DFT results

Crystal  Symmetry  Functional  Result  lab value
monoclinic Hf(H2PO4)(PO4)·2H2O  P21  r²SCAN+rVV10 and r²SCAN  strongest Raman line 3383 cm-1; strongest Raman line percent of area 11; strongest Raman line efficiency 31 ×10⁻⁹ per cm per sr; total Raman efficiency 270 ×10⁻⁹ per cm per sr; mean electronic permittivity 2.46  -
SrS3O9  P21  r2SCAN meta-GGA  strongest Raman line 1152 cm-1; strongest Raman line percent of area 14; strongest Raman line efficiency 59 ×10⁻⁹ per cm per sr; total Raman efficiency 410 ×10⁻⁹ per cm per sr; mean electronic permittivity 2.49  -
orthorhombic ordered CdSe0.75S0.25  Pmn21  r²SCAN+rVV10 and r²SCAN  strongest Raman line 167 cm-1; strongest Raman line percent of area 15; strongest Raman line efficiency 32 ×10⁻⁹ per cm per sr; total Raman efficiency 210 ×10⁻⁹ per cm per sr; mean electronic permittivity 6.12  -
Sc2Ti2O7  C2/m  r2SCAN meta-GGA  strongest Raman line 334 cm-1; strongest Raman line percent of area 16; strongest Raman line efficiency 170 ×10⁻⁹ per cm per sr; total Raman efficiency 1000 ×10⁻⁹ per cm per sr; mean electronic permittivity 4.28  -
BaZnO2  P3121  r2SCAN meta-GGA  strongest Raman line 136 cm-1; strongest Raman line percent of area 26; strongest Raman line efficiency 75 ×10⁻⁹ per cm per sr; total Raman efficiency 290 ×10⁻⁹ per cm per sr; mean electronic permittivity 3.88  -
tetragonal H8 Li3 N4 Na1  I-4  r2SCAN meta-GGA  strongest Raman line 3404 cm-1; strongest Raman line percent of area 32; strongest Raman line efficiency 160 ×10⁻⁹ per cm per sr; total Raman efficiency 490 ×10⁻⁹ per cm per sr; mean electronic permittivity 2.48  -
orthorhombic yttrium orthoaluminate  -  r2SCAN meta-GGA  strongest Raman line 343 cm-1; strongest Raman line percent of area 24; strongest Raman line efficiency 34 ×10⁻⁹ per cm per sr; total Raman efficiency 140 ×10⁻⁹ per cm per sr; mean electronic permittivity 3.84  electronic permittivity = 3.625 (orthorhombic distorted perovskite (Pbnm), single crystal, along b, 300 K, spectroscopic ellipsometry)
tetragonal Al1 Cu2 Ga1 S4  I-4  r2SCAN meta-GGA  strongest Raman line 314 cm-1; strongest Raman line percent of area 52; strongest Raman line efficiency 2600 ×10⁻⁹ per cm per sr; total Raman efficiency 5000 ×10⁻⁹ per cm per sr; mean electronic permittivity 6.65  -
orthorhombic Ba1 Ga1 N1 O1  Pca21  r2SCAN meta-GGA  strongest Raman line 122 cm-1; strongest Raman line percent of area 16; strongest Raman line efficiency 89 ×10⁻⁹ per cm per sr; total Raman efficiency 560 ×10⁻⁹ per cm per sr; mean electronic permittivity 4.68  -
fergusonite neodymium niobate  -  r2SCAN meta-GGA  strongest Raman line 810 cm-1; strongest Raman line percent of area 25; strongest Raman line efficiency 320 ×10⁻⁹ per cm per sr; total Raman efficiency 1300 ×10⁻⁹ per cm per sr; mean electronic permittivity 4.40  -
K2SiP2  Ibam  r²SCAN+rVV10 and r²SCAN  strongest Raman line 164 cm-1; strongest Raman line percent of area 32; strongest Raman line efficiency 430 ×10⁻⁹ per cm per sr; total Raman efficiency 1400 ×10⁻⁹ per cm per sr; mean electronic permittivity 5.03  -
triclinic Au2 Ba1 S3 Se1 Si1  P1  r²SCAN+rVV10 and r²SCAN  strongest Raman line 52 cm-1; strongest Raman line percent of area 34; strongest Raman line efficiency 2000 ×10⁻⁹ per cm per sr; total Raman efficiency 6000 ×10⁻⁹ per cm per sr; mean electronic permittivity 6.16  -
rhombohedral zinc orthotellurate  R3  r2SCAN meta-GGA  strongest Raman line 697 cm-1; strongest Raman line percent of area 81; strongest Raman line efficiency 830 ×10⁻⁹ per cm per sr; total Raman efficiency 1000 ×10⁻⁹ per cm per sr; mean electronic permittivity 4.24  -
NiAs-type aluminium phosphide  -  r2SCAN meta-GGA  strongest Raman line 285 cm-1  -
orthorhombic ordered Mg0.5Zn0.5O  Pmc21  r2SCAN meta-GGA  strongest Raman line 99 cm-1; strongest Raman line percent of area 18; strongest Raman line efficiency 9.6 ×10⁻⁹ per cm per sr; total Raman efficiency 52 ×10⁻⁹ per cm per sr; mean electronic permittivity 3.39  -
Y2(CN2)3  C2/m  r2SCAN meta-GGA  strongest Raman line 242 cm-1; strongest Raman line percent of area 18; strongest Raman line efficiency 300 ×10⁻⁹ per cm per sr; total Raman efficiency 1600 ×10⁻⁹ per cm per sr; mean electronic permittivity 4.21  -
AgAlGeTe4  I-4  r²SCAN+rVV10 and r²SCAN  strongest Raman line 79 cm-1; strongest Raman line percent of area 26; strongest Raman line efficiency 21000 ×10⁻⁹ per cm per sr; total Raman efficiency 79000 ×10⁻⁹ per cm per sr; mean electronic permittivity 10.20  -
monoclinic Cd1 Ge2 Na2 S6  Cc  r2SCAN meta-GGA  strongest Raman line 325 cm-1; strongest Raman line percent of area 25; strongest Raman line efficiency 470 ×10⁻⁹ per cm per sr; total Raman efficiency 1900 ×10⁻⁹ per cm per sr; mean electronic permittivity 4.38  -
orthorhombic barium pentafluoroaluminate  P212121  r2SCAN meta-GGA  strongest Raman line 492 cm-1; strongest Raman line percent of area 19; strongest Raman line efficiency 5.3 ×10⁻⁹ per cm per sr; total Raman efficiency 27 ×10⁻⁹ per cm per sr; mean electronic permittivity 2.21  -
cubic Ge1 In7 O8 Rh1  F-43m  r2SCAN meta-GGA  strongest Raman line 239 cm-1; strongest Raman line percent of area 47; strongest Raman line efficiency 3000 ×10⁻⁹ per cm per sr; total Raman efficiency 6300 ×10⁻⁹ per cm per sr; mean electronic permittivity 6.72  -
monoclinic Br1 La1 Mo1 O4  Pc  r2SCAN meta-GGA  strongest Raman line 903 cm-1; strongest Raman line percent of area 30; strongest Raman line efficiency 510 ×10⁻⁹ per cm per sr; total Raman efficiency 1700 ×10⁻⁹ per cm per sr; mean electronic permittivity 4.38  -
orthorhombic scandium niobate  Pnc2  r2SCAN meta-GGA  strongest Raman line 429 cm-1; strongest Raman line percent of area 16; strongest Raman line efficiency 250 ×10⁻⁹ per cm per sr; total Raman efficiency 1600 ×10⁻⁹ per cm per sr; mean electronic permittivity 5.00  -
monoclinic Bi1 Cu1 O2  P21/m  r²SCAN+rVV10 and r²SCAN  strongest Raman line 139 cm-1; strongest Raman line percent of area 33; strongest Raman line efficiency 2800 ×10⁻⁹ per cm per sr; total Raman efficiency 8500 ×10⁻⁹ per cm per sr; mean electronic permittivity 6.65  -
BiAsN  Cm  r²SCAN+rVV10 and r²SCAN  strongest Raman line 214 cm-1; strongest Raman line percent of area 35; strongest Raman line efficiency 14000 ×10⁻⁹ per cm per sr; total Raman efficiency 40000 ×10⁻⁹ per cm per sr; mean electronic permittivity 10.05  -